Simulation summary

Crystal	Symmetry	Case	lab value	Theory	Remark	Result
Pb2FeTaO6 (lead iron tantalate)	I4/m	-	-	PBEsol	not the ground state; doubtful: the gap is so narrow that the bands may be inverted	CBM effective mass 0.87 m_0
ScVO4 (scandium vanadate)	Cmcm	Sn substituting for vanadium, substituted fraction x = 1/6	undoped ScVO4 (I41/amd): optical gap 3.49 eV (77 K, lowest band of the luminescence excitation spectrum)	HSE06	-	computed largest gap near E_F 3.325 eV; computed occupied-unoccupied gap 0.409 eV; net spin magnetization integrated over the cell 1 μ_B; maximum site-projected spin moment 0.436 μ_B
HfPt9Zn2	P4/mmm	neutral B in an interstitial position, simulation box of 24 atoms	-	MS-PBEl	-	electronic DOS in a window of about ±0.4 eV centered on the Fermi energy 0.498 states/eV per atom
PdSbF6	Fm-3m	(001) surface, 12.5 Å film	-	r2SCAN	-	surface energy σ 0.11 J m-2
Bi2VSbO8	I-4	-	-	HSEsol+SOC	-	computed E_g 3.18 eV
Sn3Si2	Cm	neutral Si vacancy defect (site 2 of 4), simulation box of 30 atoms	-	r2SCAN	-	electronic DOS in a window of about ±0.4 eV centered on the Fermi energy 0.232 states/eV per atom
Al3GaS4I4	Cm	-	-	LAK	-	CBM effective mass 0.50 m_0
RbAg3Br6	P1	-	-	HSE06	-	computed largest gap near E_F 2.507 eV
SrLaPd2As2 (11-20) surface	P-3m1	6.5-Å-thick slab	-	PBEsol	-	electronic DOS in a window of about ±0.2 eV centered on the Fermi energy 0.905 states/eV per atom
HfZr4CN4	Imm2	-	-	HSE06	-	electronic DOS in a window of about ±0.2 eV centered on the Fermi energy 0.274 states/eV per atom
InP (indium phosphide)	P42/mnm	-	InP (F-43m): volume 25.03 Å³/atom (diffraction)	PET-OMat-S (machine-learned potential)	-	atomic volume 27.9 Å^3/atom
Rh2Pt (0001) surface	P-3m1	6.6-Å-thick slab	-	HSE06	-	computed E_g 0.00 eV
SnPtS2Se2	Cm	-	-	HISS	-	CBM effective mass 0.41 m_0
Ti6CSb	R-3	Pb substituting for Sb, substituted fraction x = 1/4	-	r2SCAN	-	substitutional energy 1.17 eV
15R-silicon carbide	-	Bi substituting for Si (site 3 of 5), substituted fraction x = 1/20	-	PBEsol	-	substitutional energy 6.29 eV
Sc2Zn2O5	P-3m1	(10-10) surface, 8.3 Å film	-	PBEsol	-	surface energy σ 1.22 J m-2